SnTe3O8 (Ia-3): calculated and measured properties

Density: calculated: r²SCAN 5.86 g/cm³; HSE 5.75 g/cm³; HSEsol 6.08 g/cm³; HSE06+D3 6.21 g/cm³ | experiment: 6.02 g/cm³ (cubic, calculated from lattice parameter, X-ray density); 6.04 g/cm³ (cubic, calculated from lattice parameter, X-ray density)
Formation energy: calculated: HSEsol -1.221 eV/atom; HSE -1.14 eV/atom; r²SCAN -1.276 eV/atom; HSE06+D3 -1.206 eV/atom | experiment: -1613.7 kJ/mol, or -1.3937 eV/atom (formation enthalpy, cubic, 296 K, Knudsen effusion mass spectrometry); -1642 kJ/mol, or -1.418 eV/atom (formation enthalpy, cubic, 298 K, transpiration and drop calorimetry)
Volume: calculated: r²SCAN 14.86 Å³/atom; HSE 15.15 Å³/atom; HSE06+D3 14.03 Å³/atom; HSEsol 14.34 Å³/atom | experiment: 14.42 Å³/atom (diffraction)
Static dielectric constant: calculated: r²SCAN 64.5 | experiment: 32 (ceramic, microwave, about 4 GHz, 12% porosity)